Formula; Space group; System; Method; Remark; Result; lab value
cubic InPtAgGa; F-43m; on the lattice of MgPtAgGa; rev-vdW-DF2; -; "average DOS within approximately ±0.2 eV of the Fermi level 0.293 states/eV per atom; mean magnitude of the group velocity on the Fermi surface 7.476 10⁵ m/s"; -
ZrSiO4; Cmmm; -; r2SCANh; -; calculated electronic band gap 2.82 eV; ZrSiO4 (phase not stated): band gap 6.5 eV
GeSi2; Cm; at 2 GPa; AM05; -; calculated electronic band gap 0.39 eV; -
rhombohedral NaNbO3; R3c; -; DFT-PBEsol; -; "modulus of rigidity (Hill average) 53.91 GPa; modulus of elasticity (Hill average) 140.3 GPa; elastic constant C11 214.0 GPa; elastic constant C12 77.01 GPa; elastic constant C13 69.54 GPa; elastic constant C33 200.9 GPa"; -
trigonal SrSi2; P-3m1; -; DFT (LDA); -; enthalpy of formation -0.49 eV/atom; SrSi2 (I41/amd): formation enthalpy -120.9 kJ/mol, or -0.4177 eV/atom (298 K, Knudsen effusion mass spectrometry and weight loss)
tetragonal CeAgCuGe2; I-4m2; -; DFT (r2SCAN); -; maximum spin magnetic moment on a single atom 0.899 μ_B; -
monoclinic ordered In0.75Al0.25P; Cm; -2.4% uniaxial strain along [001]; GW (G0W0 from PBE); -; calculated electronic band gap 1.69 eV; In0.75Al0.25P (alloy, P63mc): band gap 2.05 eV (nanostructure, 300 K, cathodoluminescence)
Co3Cu3Sn2; R-3m; -; SevenNet-l3i5 (machine-learned potential); without LO-TO splitting; highest-frequency Γ mode without LO–TO splitting 236 cm-1; -